Calculated properties

Q: What does r²SCAN, corrected for spin-orbit coupling give for TlHgCl3 [Pnma]?
A: The energy of formation is -0.94 eV per atom.

Task: estimate the PET-OMat (a learned potential that was trained on PBE), at its own relaxed structure and not DFT's result for Mg3Sb2 [P-3m1].
Answer: energy of formation -0.35 eV per atom
Measurements on it find a formation enthalpy of -313 kJ/mol (trigonal, 298 K).

Task: estimate the DFT (PBEsol) result for Pb4V2O4(Se2O5)(SeO3)4 [Fdd2].
Answer: energy of formation -1.30 eV per atom

Task: estimate the MS2 result for A15 Zr3Au [Pm-3n].
Answer: energy of formation -0.39 eV per atom

Task: estimate the vdW-DF-cx result for cubic Laves phase NbCr2.
Answer: energy of formation -0.03 eV per atom
Experiment gives NbCr2 (Fd-3m) a formation enthalpy of -8.701 kJ/mol (drop solution calorimetry).

Task: estimate the SCAN result for lacunar spinel GaV4Se8 [F-43m].
Answer: energy of formation -0.87 eV per atom

Q: What does PBE+D3 give for K3YF6 [P21/c]?
A: The energy of formation is -3.40 eV per atom.

Task: estimate the r²SCAN0 result for chloropyromorphite (Pb5(PO4)3Cl).
Answer: energy of formation -2.06 eV per atom